Calculated properties

Calculations on Dy2Mo2O7 (Fd-3m) (j: 0.25, double counting: following, bands: pbesol, kelvin: 600) with PBEsol+DMFT at 600 K with J = 0.25 eV, paramagnetic (remark: 4f levels left out; 4f moments left out) yield a paramagnetic DMFT band gap of 0.0 eV, a DMFT mass enhancement of 2.36, an electronic specific heat coefficient γ per formula unit from dynamical mean-field theory of 59.9 mJ/(mol K²), a largest screened local moment along one axis from paramagnetic DMFT of 1.18 Bohr magnetons and a maximum DMFT instantaneous local moment √⟨m_z²⟩ of 1.86 Bohr magnetons. As measured, Dy2Mo2O7 (Fd-3m) has a band gap of 0.17 eV (single crystal, 10 K, optical conductivity).